First-principles data

TiNbCN in R3m by revTPSS → density of states within about 0.2 eV of the Fermi level 0.340 states/eV per atom, mean Fermi velocity 6.376 10⁵ m/s
In3AlO6 in R-3, R3 order with 12% unlike pairs by DFT (PBEsol) → volume 11.7 Å³ per atom
Pt2AgCu5 in Cmmm, +1.5% biaxial strain in the (010) plane, other dimensions held by DFT (PBEsol) → mean in-plane stress, positive in tension 5.425 GPa
PbTi$_2$SnO$_6$ in P4/mmm by r2SCAN meta-GGA → formation energy -2.48 eV per atom
LuScSi$_2$O$_7$ in C2, -0.8% biaxial strain in the (010) plane by DFT (PBEsol) → calculated band gap 4.76 eV
CoPd in P-6m2, +2.4% uniaxial strain along [11-20] by DFT (PBEsol) → magnetic moment 1.11 μB per atom; vs observed: unstrained CoPd (Fm-3m): saturation moment per atom = 1.16 μB (extrapolated to 0 K and infinite field, magnetic induction)
HfWO5 in Pmn21, at 4 GPa by r2SCAN meta-GGA → electron effective mass 0.73 electron masses
K$_2$CuBiCl$_6$ in Fm-3m by DFT (PBE) → density 3.267 g/cm³, mean distance to the nearest neighbour 2.765 Å, lattice constant a 10.46 Å, mean distance from the Cl site to its 2 nearest neighbours 2.616 Å
NiAs-type MoN, -1.2% uniaxial strain along [0001] by PET-MAD-S 1.6 (machine-learned potential) → volume 10.0 Å³ per atom; vs observed: unstrained MoN (P63mc): volume = 10.01 Å³/atom (diffraction)
CoB in Pnma by DFT (PBEsol) → volume 7.5 Å³ per atom; vs observed: volume = 7.86 Å³/atom (diffraction)
Y$_3$BiO$_4$Se$_2$ in Amm2 by PBE0@PBE → calculated band gap 3.32 eV
GeS, sheet by r2SCAN meta-GGA → calculated band gap 2.04 eV